When rhombohedral InGaSeTe (space group R3m, no. 160) ((0001) biaxial strain, ε = +1.5%) is calculated with GW (G₀W₀@PBE) (remark: doubtful: the step to a band edge, which was taken from another method's bands, may not hold here), the computed energy band gap is 0.00 eV.
We ran HSE06@PBE on RbBiSe2 (space group R-3m) and found that its computed E_g^dir is 2.045 eV.
We ran r2SCAN+rVV10 on hexagonal ZrMoN2 (space group P-6m2, no. 187) ((10-10) in-plane biaxial strain of +2%, no out-of-plane cell relaxation) and found that its density of states N(E) averaged over approximately E_F ± 0.2 eV is 0.302 states/eV per atom.
We ran GGA-PBE on Sb2O5 (space group I4/mmm) (on the lattice of Ta2O5) and found that its density of states N(E) averaged over approximately E_F ± 0.2 eV is 0.191 states/eV per atom.
In the lab, ZrO2 (Fm-3m) shows a volume of 10.99 Å³/atom (diffraction). When c-ZrO2 is calculated with GGA-PBEsol, the average volume per atom is 10.8 Å^3/atom.
We ran r²SCAN on Sc2BN3 (space group P3m1) and found that its ρ is 3.312 g/cm3, its average nearest-neighbor distance is 1.827 Å, its length of lattice vector a is 3.318 Å, its c lattice constant is 15.02 Å and its mean distance d_avg of the 4 nearest atoms from the Sc site is 2.056 Å.
Measurements on Bi2Te3 (R-3m) find a volume of 33.95 Å³/atom (diffraction). When tellurobismuthite (Bi2Te3) is calculated with r2SCAN+D3(BJ), the average volume per atom is 35.0 Å^3/atom.
As measured, unstrained KRuO4 (I41/a) has an ordered moment of 0.57 μB (for Ru, 3.5 K, neutron powder diffraction). When tetragonal KRuO4 (space group I4_1/a, no. 88) ((110) biaxial strain, ε = +1.5%) is calculated with GGA-PBE, the highest spin moment of any atom is 0.467 μB.
We ran GGA-PBE on orthorhombic ZrTi3O8 (space group C222, no. 21) and found that its d_max from O to its first coordination shell is 2.128 Å.
When trigonal GaAlPSb (space group P3m1, no. 156) is calculated with WC (remark: without LO-TO splitting), the highest phonon wavenumber at q = 0 (without LO–TO splitting) is 417 cm^-1.
We ran r²SCAN on tetragonal SnV4Ge5 (space group I-4, no. 82) (constrained to the SnSi4Ge5 lattice) and found that its average nearest-neighbor distance is 2.581 Å and its mean distance d_avg of the 4 nearest atoms from the V site is 2.517 Å.
We ran r²SCAN on tetragonal FeBi2O4 (space group P4/ncc, no. 130) and found that its net magnetization is 0.00 Bohr magnetons per atom.